Calculated properties

revPBE+D3(BJ) predicts that Ga$_7$N$_4$P$_3$ in R3m (+3% [0001] uniaxial strain) has a computed band gap of 0.00 eV. rev-vdW-DF2 predicts that ordered W$_{0.75}$Mo$_{0.25}$Te$_2$ in P$\bar{6}$m2 has a computed band gap of 0.75 eV. LDA gives CuPt-ordered GaP$_{0.5}$As$_{0.5}$ in R3m a computed band gap of 1.03 eV. When GaP0.5As0.5 (alloy, F-43m) is measured, the band gap is 2.0 eV (300 K). HSE06@PBE gives CSi$_5$N$_8$ in I$\bar{4}$ a computed band gap of 3.67 eV. HSE06@PBE gives InGa$_3$Al$_2$P$_2$As$_4$ in P1 a computed band gap of 1.81 eV. LAK predicts that TcN in Pm$\bar{3}$m (at p = 1.5 GPa) has a computed band gap of 0.00 eV. HSE gives AlN ((0001) plane strained biaxially by -0.8%) a computed band gap of 5.93 eV. As measured, unstrained AlN (2H, P63mc) has a band gap of 6.05 eV (direct). GGA-PBE gives HfTaC$_2$ in Pm a computed band gap of 0.00 eV. GGA-PBE gives K3SI in R3 a computed band gap of 1.77 eV. PBE0 predicts that MnO$_2$ in P4$_2$nm (-0.5% [110] uniaxial strain) has a computed band gap of 3.06 eV. Experiment gives unstrained MnO2 (β, P42/mnm) a band gap of 0.26 eV. GLLB-SC gives K2NaAlF6 in Fm-3m (+1.5% biaxial strain in the (111) plane, other dimensions held) a computed band gap of 12.59 eV. GGA-PBEsol predicts that Cu$_3$Al$_5$ in Pm (ε = +2% along [100], all other strain components zero) has a computed band gap of 0.00 eV. GW (G0W0 from PBEsol) predicts that LaScAl$_2$O$_6$ in R32 has a computed band gap of 6.20 eV. HSE gives Be$_2$InN$_2$Cl in P$\bar{6}$m2 a computed band gap of 1.90 eV. HSE06@PBE gives HfPtS$_4$ in P2/m a computed band gap of 1.34 eV. GGA-PBEsol gives RhPtCu$_2$Al$_8$ in C222 a computed band gap of 0.00 eV.